DFT results

formula	space group	case	method	remark	result	observed
(010) α-PdBi2 surface	-	d_slab = 4.3 Å	GGA-PBE	-	E_surf 0.57 J m-2	-
ordered Ga0.75Al0.25N	Pm	-	DFT-LDA	-	mean atomic volume 11.0 Å³ per atom	-
(001) CrB-type molybdenum monoboride surface	-	d_slab = 6.1 Å	PW91	doubtful: it includes the strain energy of another functional's geometry	E_surf 3.47 J m-2	-
CsKCd2Cl6	Fm-3m	-	MACE-MPA-0 (machine-learned potential)	-	formation energy -1.56 eV/atom	-
beta-gallium(II) sulfide	-	two-dimensional structure, 3L	r2SCAN+rVV10	-	ionization potential (IP) 6.09 eV	GaS (P63/mmc): ionisation energy 6.5 eV (ultraviolet photoemission in ultrahigh vacuum)
(010) disilicon dinitride oxide surface	Cmc21	d_slab = 5.5 Å	DFT-LDA	-	CBM depth below vacuum 3.71 eV	-
CsBrF	I4/mmm	(110) surface, 12.1 Å film	HSE06@PBE	-	calculated min. direct gap 3.930 eV	-
scandium tantalate	C2/c	-	r²SCAN	-	mean atomic volume 11.0 Å³ per atom	-
Ga2TeSe	R3m	sheet, 3 layers	r2SCAN+D3(BJ)	doubtful	ionization potential (IP) 4.67 eV	-
Al2TeSe	R3m	sheet, 2 layers	r2SCAN+rVV10	doubtful	average electron effective mass 0.46 m_e	-
CuPb2TeO6	I4/m	P(O) center (1-fold site), substituted fraction x = 1/30	r²SCAN	-	substitution energy 4.59 eV	-
α-tantalum	-	-	PET-OMAD-S (machine-learned potential)	-	Voigt–Reuss–Hill shear modulus 25.75 GPa; Hill-averaged Young's modulus 73.69 GPa; stiffness matrix element C11 205.3 GPa; stiffness matrix element C12 163.4 GPa; stiffness matrix element C44 29.54 GPa	shear modulus 66.4 GPa, Young's modulus 186 GPa (body-centered cubic, 298 K), C11 260.23 GPa (cubic, single crystal, 298 K), C12 154.46 GPa (cubic, single crystal, 298 K), C44 82.5 GPa (single crystal, 293 K, adiabatic)